| compound | space group | case | method | remark | result | experimental value |
|---|---|---|---|---|---|---|
| rhodochrosite (manganous carbonate) | - | - | r²SCAN+D4 | - | bulk modulus B 112 GPa | bulk modulus 114 GPa (rhodochrosite, 300 K) |
| As$_2$Na$_2$OTi$_2$ | No. 139 | - | AM05 | - | a 4.024 Å; unit-cell parameter c 15.305 Å | a = 4.079, c = 15.316 Å (anti-K2NiF4 type, 280 K, powder neutron diffraction) |
| cubic rubidium tetrahydridoborate | No. 216 | - | r²SCAN+D3 | - | a 6.865 Å | - |
| spinel FeCr2S4 | Fd-3m | - | DFT (PBEsol) | - | E$_{form}$ -0.62 eV atom⁻¹ | formation enthalpy -488 kJ/mol (at 298 K, by galvanic cell measurements) |
| C14 HfMn$_2$ | - | - | B3LYP | - | E$_{form}$ -0.03 eV atom⁻¹ | formation enthalpy -61 kJ/mol (give or take 0.021, by direct synthesis calorimetry) |
| Na2Ga2GeS6 | Fdd2 | - | BLYP | - | a 12.814 Å; cell length b 23.679 Å; unit-cell parameter c 7.579 Å | a = 12.405, b = 22.73, c = 7.274 Å (293 K, diffraction, on the paper's own axes) |
| alpha-manganous sulfate | - | - | r²SCAN0 | - | a 5.255 Å; cell length b 8.044 Å; unit-cell parameter c 6.790 Å | a = 5.267, b = 8.046, c = 6.848 Å (diffraction, on the paper's own axes) |
| B2 RuZr | No. 221 | - | HSE06 hybrid DFT | - | E$_{form}$ -0.89 eV atom⁻¹ | formation enthalpy -137 kJ/mol (calorimetry) |
| Ba$_2$CuO$_6$Te | No. 12 | - | BEEF-vdW | it relaxed far from the starting structure; without LO-TO splitting | highest optical phonon frequency at Γ 630 cm⁻¹ | - |
| Heusler GaMnRu$_2$ | No. 225 | structure relaxed at the r²SCAN level | RPA | - | E$_{coh}$ 4.88 eV atom⁻¹ | - |
| indium trihydroxide (In(OH)$_3$) | No. 148 | - | HSE06+D3 | - | E$_{form}$ -1.34 eV atom⁻¹ | In(OH)3 (Im-3): formation enthalpy -895 kJ/mol (298 K) |
| AlHLiO$_5$P | No. 2 | - | DFT (PBEsol) | - | total (electronic + ionic) dielectric constant 7.3 | - |
| uranium trisilicide (USi$_3$) | No. 221 | - | SCAN | - | magnetization M 0.00 μB per atom | - |
| wurtzite ZnS | P63mc | - | r²SCAN0 | - | high-frequency dielectric constant 4.88 | ZnS (phase not stated): electronic permittivity 5.14 (298 K) |
| filled skutterudite Fe$_4$LaSb$_{12}$ | - | - | PBE0 | perhaps far from converged in the k-mesh | Θ$_D$ 285 K | Debye temperature 305 K |
| cobalt thiophosphate (CoPS$_3$) | No. 12 | - | AM05 | it relaxed far from the starting structure | a 5.724 Å; cell length b 9.923 Å; unit-cell parameter c 9.942 Å; lattice parameter β 107.52 degrees | a = 5.899, b = 10.214, c = 6.666 Å (298 K, synchrotron powder XRD, on the paper's own axes) |
| wulfenite (lead molybdenum oxide) | No. 88 | - | BLYP | the highest polar mode's | TO phonon wavenumber at the Brillouin zone centre 731 cm⁻¹ | - |
| tetragonal bismuth(III) oxychloride | No. 129 | - | DFT (PBEsol) | without LO-TO splitting | highest optical phonon frequency at Γ 471 cm⁻¹ | - |
| delta-Y2S3 | P21/m | - | r²SCAN0 | - | average volume per atom 23.8 A^3/atom | volume 23.57 Å³/atom (293 K, diffraction) |
| gallium(III) antimonide (GaSb) | - | - | rev-vdW-DF2 | - | elastic constant C$_{33}$ 73.1 GPa; elastic constant C$_{44}$ 36.8 GPa; elastic constant C$_{66}$ 36.8 GPa | C44 44.4 GPa |
| defect chalcopyrite mercury selenogallate | - | r2SCAN+rVV10 optimized structure | G₀W₀@r²SCAN, plus r²SCAN's shift by spin-orbit coupling | - | calculated smallest direct band-gap energy E$_g$,dir 2.00 eV | smallest direct gap 1.95 eV (thiogallate, 300 K, optical) |
| auric chloride (AuCl$_3$) | No. 14 | - | PBE0 | - | average volume per atom 33.7 A^3/atom | volume 26.81 Å³/atom (diffraction) |
| CoGa$_3$ | No. 136 | - | r²SCAN+D3 | - | E$_{form}$ -0.20 eV atom⁻¹ | formation enthalpy -117.6 kJ/mol (powder, 298 K, direct synthesis calorimetry) |
| Al$_4$BaSe$_7$ | No. 7 | - | HSEsol | - | calculated band gap E$_g$ 3.36 eV | - |
| Ni3S2 | R32 | - | revPBE | - | Ni spin moment 0.00 μ_B | - |
| orthorhombic arsenic anhydride | - | - | HSE06 hybrid DFT | - | a 4.635 Å; cell length b 8.592 Å; unit-cell parameter c 8.616 Å | a = 4.626, b = 8.45, c = 8.646 Å (diffraction, on the paper's own axes) |
| HoPO4 | I41/amd | - | HSE06+D3 | - | a 6.818 Å; unit-cell parameter c 5.965 Å | a = 6.882, c = 6.025 Å (tetragonal) |
| demicheleite-(Br) (bismuth thiobromide) | No. 62 | - | revTPSS | - | E$_{form}$ -0.60 eV atom⁻¹ | formation enthalpy -168.2 kJ/mol (powder, 298 K, decomposition pressure measurements) |
| ZnB12O14(OH)10 | P21/c | on the r2SCAN+rVV10 structure | evGW0 | - | calculated smallest direct band-gap energy E$_g$,dir 9.93 eV | - |
| Tl2O | R-3m | - | r²SCAN+rVV10 | - | calculated band gap E$_g$ 0.79 eV | - |
| Heusler GaMn$_2$V | - | - | r²SCAN0 | - | magnetization M 1.29 μB per atom | saturation moment per atom 0.415 μB (L2_1) |
| cubic rubidium calcium trifluoride | - | - | PBE0 | - | calculated smallest direct band-gap energy E$_g$,dir 9.49 eV | band gap 10.8 eV (perovskite, impurity luminescence excitation spectrum) |